crystal, symmetry, case, method, remark, result, expt.
W2Hf2S3Te5, Pm, -, DFT-PBE, -, density of states within about 0.4 eV of the Fermi level 0.547 states/eV per atom, -
tr6-calcium disilicide, -, -, revPBE, -, volume 22.3 Å³ per atom, CaSi2 (P-3m1): volume = 22.25 Å³/atom (diffraction)
Zn7SSe6, Imm2, -, PET-OMAD-S (machine-learned potential), -, bulk modulus 64 GPa, -
Hg2SSe, P3m1, -2% biaxial strain parallel to (0001), r2SCANh, "doubtful: the k-mesh, or the interpolation on it, may be too coarse", computed smallest direct gap 0.251 eV, -
CoPt2Al, P3m1, at 10 GPa, RPBE, -, computed band gap 0.00 eV, -
Ga3AlAs2Bi2, Pm, -, DFT-PBE, -, shortest distance from Al to its first shell of neighbours 2.573 Å; longest distance from Al to its first shell of neighbours 2.789 Å, -
hexagonal cadmium monosulfide, -, -, PW91, -, electron effective mass 0.12 electron masses, "electron mass = 0.21 m_e (wurtzite, 300 K)"
WMoS4, -, "2D form, uniaxial ε = +1% along the shortest lattice translation", LAK, -, electron affinity 4.11 eV, -
Cs3CuMnO4, Cmcm, -, PBE+U, -, lattice constant a 6.607 Å; lattice constant b 10.55 Å; lattice constant c 11.38 Å, -
LiZrNbAg, Pmm2, -, DFT-PBE, without LO-TO splitting, highest zone-center phonon 432 cm⁻¹, -
Sn6Ge3Si, R3m, -, GFN1-xTB (tight binding), -, elastic constant C44 11.98 GPa, -
Zn2NiO3, P-3m1, -1% biaxial strain parallel to (0001), DFT (LDA), -, largest spin moment on one atom 1.478 μB, -
TiCrAlC, P3m1, "ordered, space group P3m1, 33% unlike pairs", DFT-PBEsol, -, formation energy -0.50 eV per atom, -
MoReS4, -, "2D form, -1.5% equibiaxial in-plane strain", DFT-PBE, -, "density of states within about 0.2 eV of the Fermi level 0.462 states/eV per atom; energy relative to the unstrained cell 3.957 meV/atom; mean in-plane stress, positive in tension -1.736 N/m", -
VCr2Sn, Fm-3m, -, SevenNet-0 (machine-learned potential), without LO-TO splitting, highest zone-center phonon 199 cm⁻¹, -
CuSn4, Ccce, -1.5% biaxial strain parallel to (010), DFT-r2SCAN, -, "density of states within about 0.2 eV of the Fermi level 0.401 states/eV per atom; energy relative to the unstrained cell 5.086 meV/atom; mean in-plane stress, positive in tension -1.851 GPa", -
NaNb4O5F, P4/mmm, +2% biaxial strain in the (001) plane, DFT-PBEsol, -, "density of states within about 0.4 eV of the Fermi level 0.247 states/eV per atom; energy relative to the unstrained cell 14.78 meV/atom; mean in-plane stress, positive in tension 9.194 GPa", -
β-Ti3Au, -, "+1.6% biaxial strain parallel to (001), zero out-of-plane strain", PET-MAD-S 1.6 (machine-learned potential), without LO-TO splitting, highest zone-center phonon 294 cm⁻¹, -
A15 Ta3Si, Pm-3n, -, DFT-r2SCAN, -, volume 16.6 Å³ per atom, -
yttrium monoaluminate (YAlO3), R32, -, MACE-MPA-0 (machine-learned potential), -, elastic constant C44 71.42 GPa; Poisson's ratio (Hill average) 0.366; longitudinal speed of sound in a polycrystal 7.195 km/s; transverse speed of sound in a polycrystal 3.311 km/s; elastic Debye temperature 489.9 K, "YAlO3 (Pnma): longitudinal speed of sound = 8.13 km/s (at room temperature, from the elastic moduli and density); YAlO3 (perovskite structure, Pnma): transverse speed of sound = 4.57 km/s (polycrystal)"
Cu2CoAl, P-3m1, +0.75% uniaxial strain along [0001], PET-OMat-S (machine-learned potential), -, "energy relative to the unstrained cell 0.477 meV/atom; uniaxial stress, positive in tension 1.606 GPa", -
Hg5Zn3S7Se, P3m1, -, PET-OMat-S (machine-learned potential), without LO-TO splitting, highest zone-center phonon 304 cm⁻¹, -
InGaPSb, P3m1, -, PET-OMat-S (machine-learned potential), -, volume 28.2 Å³ per atom, -
Pb6Ge5Sn, P3m1, -, DFT-PBEsol, -, computed band gap 0.00 eV, -
NbWTe4, -, "sheet, +3% biaxial strain in its plane", DFT-PBE, -, mean distance to the nearest neighbour 2.771 Å; height between the outermost atoms 3.710 Å; shortest distance from Nb to its first shell of neighbours 2.809 Å; longest distance from Nb to its first shell of neighbours 2.853 Å, -
Y4MgZnS8, F-43m, uniaxial strain ∥ [111]: +1.5%, DFT-r2SCAN, -, volume 24.3 Å³ per atom, -
MnFe3Ni4, I4/mmm, -, MEAM (force field), -, volume 11.5 Å³ per atom, -
Ta2Nb4C3, P-3m1, uniaxial strain ∥ [1-100]: -1.5%, DFT-PBEsol, -, computed band gap 0.00 eV, -
Zr2Rh4AlAs, R-3m, -, rVV10, -, computed band gap 0.00 eV, -
Ba2BiNbO6, P4/mmm, -, DFT-r2SCAN, -, density of states within about 0.2 eV of the Fermi level 0.125 states/eV per atom, -
GeBiInTe4, I-4m2, -, MACE-MPA-0 (machine-learned potential), -, volume 33.0 Å³ per atom, -
Fe2CoNi2, R-3m, -, MACE-MPA-0 (machine-learned potential), -, formation energy 0.06 eV per atom, -